Computed values

Formula; Space group; System; Method; Remark; Result; experimental value
Co2AgNi6Cu6; Fmm2; -; DFT (r2SCAN); -; magnetization M 0.50 Bohr magnetons per atom; -
In2AsSb; P1; Sn substituting for Sb (site 1 of 2), 1 in 8; PET-OMat-S (machine-learned potential); -; substitution energy 0.67 eV; -
GaAl2N3; Cc; -; GW (G0W0@HSE06); -; "power reflection coefficient at 589 nm 11.71 %; real part of the complex refractive index at 589 nm 2.040; extinction coefficient κ (λ = 589 nm) 0.000; real part of the complex refractive index at 193 nm 2.489; extinction coefficient κ (λ = 193 nm) 0.180"; GaAl2N3 (alloy, P63mc): refractive index 2.174 (film, in the basal plane, prism coupling at 632.8 nm)
LaRhSiN; P4/nmm; neutral lanthanum-site vacancy, 32-atom cell, chemical potentials of the pure elements; AM05; doubtful: it includes the strain energy of another functional's geometry; E_form 4.93 eV; -
V5Cr4; I4/mmm; (110) facet, slab thickness = 6.1 Å; hybrid DFT (HSE06); -; calculated band gap 0.00 eV; -
monoclinic LaTaO4; P21/c; Ba substituting for La, 1 in 4; DFT (r2SCAN); -; "lattice parameter a 7.657 Å; b-axis length 5.767 Å; cell parameter along the c axis 7.884 Å; mean distance between the dopant and its 8 nearest neighbours 2.744 Å; volumetric strain based on volume per atom 2.970 %"; -
HfNiGe; F-43m; -; DFT-LDA; -; "calculated widest band gap in the vicinity of the Fermi level 0.574 eV; calculated electronic gap between occupied and empty levels 0.574 eV"; -
RuCu3O6; R-3; osmium dopant on a ruthenium site (site 2 of 2), 1 in every 4 substituted; r2SCAN+rVV10; doubtful: the cells may be in different spin or electronic states, so their differences needn't come from the stated change; "density of states within about 0.4 eV of the Fermi energy 0.340 states/eV per atom; DOS spin polarization near E_F 31.21 %; M_tot per cell 4.008 μB; maximum site-projected spin moment 1.388 μB"; -
Y3Pt2Ni; -; (110) slab, parent-cubic {110} orientation, thickness of about 12 Å, with replacement of the outermost platinum by gold; SG4; doubtful; density of states within about 0.2 eV of the Fermi energy 0.590 states/eV per atom; -
Ba3In2AsP3; Cm; -; DFT (r2SCAN); -; "crystal density 4.901 g/cm³; mean nearest-neighbor separation 2.783 Å; lattice parameter a 14.84 Å; b-axis length 4.402 Å; cell parameter along the c axis 10.18 Å; lattice parameter β (conventional cell) 124.4 deg"; -
Ta2NbMoB4; Amm2; neutral hydrogen interstitial defect, cell size N_atoms = 24; DFT (PBEsol); -; density of states within about 0.4 eV of the Fermi energy 0.322 states/eV per atom; -
CaMgGa2; Fm-3m; (110) surface, 7.3 Å film; DFT-LDA; -; work function 3.52 eV; -
MgCdHgTe3; Cm; -; DFT (PBEsol); without LO-TO splitting; highest optical phonon frequency at Γ 246 1/cm; -
Ti2TaRu4Al; R3m; Nb substituting for Ta, 1 in 4; DFT (PBEsol); -; substitution energy 0.32 eV; -
CaZn; Pm-3m; (110) surface, 10.2 Å film; r2SCAN+rVV10; -; density of states within about 0.2 eV of the Fermi energy 0.776 states/eV per atom; -
CaYIr; -; (110) slab, approx. thickness 7 Å, La instead of the outermost Ca; DFT (r2SCAN); -; density of states within about 0.2 eV of the Fermi energy 1.123 states/eV per atom; -
IrPdNi4Ge4Si2; I4mm; -; MACE-MPA-0 (machine-learned potential); -; "transverse elastic wave velocity in the polycrystal 2.078 km s⁻¹; Debye temperature from elastic constants 289.2 K"; -
KNaTa2O6; Amm2; -; DFT (r2SCAN); -; "lattice parameter a 7.926 Å; b-axis length 5.614 Å; cell parameter along the c axis 5.619 Å"; -
CsKCdSn; Amm2; neutral potassium on the cesium site, cell size N_atoms = 32; DFT (r2SCAN); -; "average outward relaxation of the first-neighbor shell around the defect -0.046 Å; largest displacement of a host atom 0.254 Å"; -
CsTeSe3; P21/c; (001) facet, slab thickness = 6.5 Å; DFT (r2SCAN); -; surface energy γ 0.18 J m-2; -
CdHg3SeTe3; Amm2; copper dopant on a mercury site (next to 1 Se and 3 Te), 1 in every 12 substituted; DFT (r2SCAN); -; substitution energy 0.46 eV; -
TaW8; I4/mmm; neutral tungsten-site vacancy (next to 2 Ta and 6 W), cell size N_atoms = 27; optPBE-vdW; doubtful; density of states within about 0.4 eV of the Fermi energy 0.557 states/eV per atom; -
Y2CdSe4; I41/amd; sulfur dopant on a selenium site, 1 in every 16 substituted; SevenNet-0+D3(BJ) (machine-learned potential); -; substitution energy -0.42 eV; -
Nb3Ni2; I4/mmm; -; DFT (PBEsol); -; min. optical phonon freq. at Γ (imag. as negative) 110.1 1/cm; -
Cd2Sn2BiSb3; C2; -; DFT (r2SCAN); -; volume 35.7 Å³/atom; -
Pt2PdAl; Fmmm; neutral aluminum on the platinum site (12-fold site), cell size N_atoms = 32; HSEsol; -; density of states within about 0.4 eV of the Fermi energy 0.345 states/eV per atom; -
LaYAgZn; F-43m; (110) facet, slab thickness = 12.9 Å; DFT (r2SCAN); -; work function 3.14 eV; -
VP2O7; P1; chlorine dopant on an oxygen site (site 2 of 4), 1 in every 28 substituted; DFT (r2SCAN); doubtful; calculated widest band gap in the vicinity of the Fermi level 1.732 eV; -
CrMnSb2O8; Cmmm; (010) facet, slab thickness = 9.9 Å; r2SCAN+rVV10; not the ground state; maximum site-projected spin moment 3.472 μB; -
MgZr3Co2; P4/mmm; (101) facet, slab thickness = 8.8 Å; hybrid DFT (HSE06); doubtful; work function 3.82 eV; -
Ti6AuGa5; Immm; scandium dopant on a titanium site (next to 2 Au, 6 Ga and 4 Ti), 1 in every 18 substituted; DFT (PBEsol); -; density of states within about 0.4 eV of the Fermi energy 0.846 states/eV per atom; -
V4Mo2MnFe; Pmm2; -; vdW-DF; doubtful: the average over energy may be far from the value at the Fermi level itself, and can even change the other way; density of states within about 0.4 eV of the Fermi energy 0.756 states/eV per atom; -